| Crystal | Space group | System | Functional | Result | experimental value |
|---|---|---|---|---|---|
| AuCu3-type YIn3 | Pm-3m | at 2 GPa | DFT (r2SCAN) | volume per atom 23.9 Å³/atom | YIn3 (Pm-3m) at ambient pressure: volume 24.33 Å³/atom (diffraction) |
| tetragonal C1 N1 Ti2 | P4/mmm, tetragonal | lattice fixed to that of Zr2CN | DFT (r2SCAN) | theoretical energy gap 0.00 eV | - |
| cubic Na2O (sodium oxide) | Fm-3m, cubic | - | DFT (r2SCAN) | volume per atom 13.8 Å³/atom | volume 14.25 Å³/atom (diffraction) |
| hexagonal N2 V1 W1 | P-6m2, hexagonal | - | DFT (r2SCAN) | C13 190.6 GPa; C33 834.6 GPa; C44 199.1 GPa; free-carrier plasma energy averaged over all directions 5.390 eV; ωp (basal plane) 5.282 eV; free-carrier plasma energy in the c direction 5.599 eV | - |